First-principles data

When a sheet of GeAsSe is calculated with DFT (r2SCAN), the calculated smallest direct gap is 2.259 eV.
When Mn3NZn (Pm-3m) (-1% (001) biaxial strain) is calculated with PET-OMat-S (machine-learned potential), the volume is 11 Å³ per atom. Experimentally, unstrained Mn3NZn (Pm-3m) has a volume of 11.88 Å³/atom (diffraction).
When As2BiGa3 (I-4m2) (lattice parameters set to Ga3P2Bi values) is calculated with DFT (PBE), the elastic constant C44 is 33.42 GPa, the Poisson's ratio (Hill average) is 0.321, the longitudinal speed of sound in a polycrystal is 4.208 km/s, the transverse speed of sound in a polycrystal is 2.162 km/s and the elastic Debye temperature is 248.1 K.
When MoTe4Ti (P2/m) is calculated with SCAN, the density of states within about 0.2 eV of the Fermi level is 0.663 states/eV per atom.
When O4SiTi (F-43m) is calculated with DFT (LDA), the Poisson's ratio (Hill average) is 0.402, the longitudinal speed of sound in a polycrystal is 9.049 km/s, the transverse speed of sound in a polycrystal is 3.663 km/s and the elastic Debye temperature is 452.6 K.
We ran rigid-ion Morse (force field) on ordered Ge0.5Sn0.5O2 (Cmmm) (ε_[010] = -3%, uniaxial) and found that its lowest optical phonon at the zone centre (negative if imaginary) is 182.3 cm⁻¹.
We ran MACE-MPA-0 (machine-learned potential) on Pb3ZrTi2O9 (Pmm2) (+1.5% uniaxial strain along [100]) (remark: doubtful: it relaxed to a cell whose proportions differ from the given one's by over 8%) and found that its energy relative to the unstrained cell is 0.986 meV/atom and its uniaxial stress, positive in tension is 1.357 GPa.
When CoIrNi6Si8 (Pm) is calculated with MACE-MPA-0 (machine-learned potential), the shear modulus (Hill average) is 75.84 GPa, the Young's modulus (Hill average) is 198.3 GPa, the Poisson's ratio (Hill average) is 0.307, the longitudinal speed of sound in a polycrystal is 6.259 km/s, the transverse speed of sound in a polycrystal is 3.300 km/s and the elastic Debye temperature is 475.4 K.
We ran DFT (PBE) on Co12MoNb3 (P4/mmm) and found that its calculated band gap is 0.0 eV.
We ran DFT (LDA) on CdZn3Se4 (Cm) (at 12 GPa) and found that its hole mass (harmonic mean over directions) is 0.272 m_e.
When IrRh (Pmmm) (ε_[001] = -1%, uniaxial) is calculated with DFT (PBE), the density of states within about 0.2 eV of the Fermi level is 1.157 states/eV per atom, the energy relative to the unstrained cell is 2.229 meV/atom and the uniaxial stress, positive in tension is -5.106 GPa.
We ran DFT (LDA) on CuO3PbSr (Imm2) and found that its density of states within about 0.2 eV of the Fermi level is 0.124 states/eV per atom.